Calculated properties

Formula	Symmetry	Case	expt.	Functional	Remark	Result
Ba4BiSe2	I41/amd	-	-	AM05	doubtful: the average over energy may be far from the value at the Fermi level itself, and can even change the other way	density of states within about 0.4 eV of the Fermi level 0.641 states/eV per atom
Mg2RhAl4Ge2	C2/m	neutral Ge vacancy, 36-atom cell, from the pure elements	-	MS-PBEl	doubtful: it includes the strain energy of another functional's geometry	formation energy 1.5 eV
PtSSe	Pm	isolated sheet, 2 layers	-	rVV10	-	ionization energy 5.5 eV
CdHg3Zn4S8	P3m1	neutral Hg vacancy (V_Hg) (site 1 of 3), 48-atom cell, from the pure elements	-	PET-OMat-S (machine-learned potential)	-	formation energy 1.8 eV
lanthanum lutetium oxide (LaLuO3)	P3m1	(11-20) facet, 3.7 Å film	-	AM05	-	ionization energy 4.3 eV
RbI2	I4/mmm	-	-	r2SCAN+rVV10	-	volume 47 Å³ per atom
Ir2Sn	Pnma	-	-	SCAN	-	density of states within about 0.4 eV of the Fermi level 0.479 states/eV per atom
Al2BAs3	Imm2	-	-	r2SCAN meta-GGA	-	lattice constant a 3.770 Å; lattice constant b 11.43 Å; lattice constant c 5.464 Å
CuWO4	P21/c	(001) surface, 5.3 Å film	-	N12	not the ground state	electron affinity 6.8 eV
Sr7TaO8	I4/mmm	far pair	-	r2SCAN meta-GGA	doubtful	net spin moment of the cell 0.294 μB; largest spin moment on one atom 0.107 μB
ScGaAlInN4	Pm	-	-	optB88-vdW	-	formation energy -1.0 eV per atom
SnPS3	R-3	isolated sheet, 3 layers	-	HSEsol	-	electron affinity 4.0 eV
tetragonal GeP	I4mm	-	GeP (C2/m): band gap = 0.9 eV	HISS	-	calculated band gap 0.0 eV
MgCdTe2	Cm	Zn at the Cd position (Zn_Cd) (site 1 of 2), 1 in 12	-	HSE06 hybrid DFT	-	substitution energy 0.0 eV
scandium digermanide (ScGe2)	Cmcm	(001) facet, 7.6 Å film	-	BEEF-vdW	doubtful: it includes the strain energy of another functional's geometry	surface energy 1.1 J/m²
(100)-oriented La2PtGa surface	P21/m	5.7 Å film	-	r2SCAN meta-GGA	-	work function 2.6 eV
KNa2VO4	-	(100) slab, about 14 Å thick (on the ordered crystal's own axes), with Se for the outermost O	-	DFT (PBEsol)	-	electron affinity 4.4 eV
Ta10Ga6N	P-31m	Cd at the Ga position (Cd_Ga), 1 in 12	-	DFT (PBEsol)	-	substitution energy 2.2 eV
(010)-oriented Nb5Te surface	Cmmm	6.9 Å film	-	DFT (PBEsol)	-	surface energy 3.0 J/m²
Sc4CoSb	C2/c	-	-	r2SCAN+rVV10	-	volume 22 Å³ per atom
BaRu2Ge2	Fddd	-	-	DFT (PBEsol)	-	density of states within about 0.4 eV of the Fermi level 0.352 states/eV per atom
(001)-oriented Hf2PtGa2 surface	C2/m	8.6 Å film	-	r2SCAN+SOC	doubtful: it includes the strain energy of another functional's geometry	surface energy 1.9 J/m²
CdZn2STe2	C222	-	-	PET-OMat-S (machine-learned potential)	-	volume 25 Å³ per atom
(110)-oriented CaZnIn4 surface	Cmcm	4.3 Å film	-	r2SCAN meta-GGA	-	work function 4.0 eV